| Crystal | Symmetry | measured | Functional | Result |
|---|---|---|---|---|
| monoclinic TlTaO2F2 | P2_1/c | - | HSE06 | calculated direct band gap 4.67 eV |
| rhombohedral Li3Lu4Mg3Ni4Bi7 | R3 | - | r2SCAN | calculated direct band gap 0.09 eV |
| Ga3W2Se7 | P-6 | - | HSE06+D3 | calculated direct band gap 1.91 eV; calculated E_g^SOC 1.53 eV; density 7.07 g/cc; ΔE vs. competing phases 29 meV per atom |
| tetragonal ordered K1.5Na1.5Bi | P4/nmm | - | r2SCAN+rVV10 | calculated direct band gap 0.63 eV |
| Ba9Cd4Sb8Te | Pbam | - | HSE06 | calculated direct band gap 0.50 eV |
| Ga4As3P | P-43m | Ga4As3P (alloy, F-43m): band gap = 1.72 eV (film, photoluminescence) | HSE06 | calculated direct band gap 1.67 eV |
| monoclinic Bi2AsS2 | C2/m | - | HSE06 | calculated direct band gap 0.63 eV |
| orthorhombic LaScTe3 | Pnma | - | r2SCAN | calculated direct band gap 0.98 eV |
| AlSiS3 | P-1 | - | HSE06+D3 | calculated direct band gap 3.49 eV; density 2.37 g/cc; ΔE vs. competing phases 123 meV per atom |
| cubic Ti8Ir5Ag3Sn6As2 | I-43m | - | HSEsol | calculated direct band gap 1.08 eV; density 9.34 g/cc |
| tetragonal ordered LiTa0.5Nb0.5RhIn | P-4m2 | - | HSEsol | calculated direct band gap 1.31 eV; density 9.92 g/cc; ΔE vs. competing phases 11 meV per atom |
| rhombohedral ordered In0.5Al0.5As | R3m | - | HSE06 | calculated direct band gap 1.39 eV; calculated E_g^SOC 1.26 eV |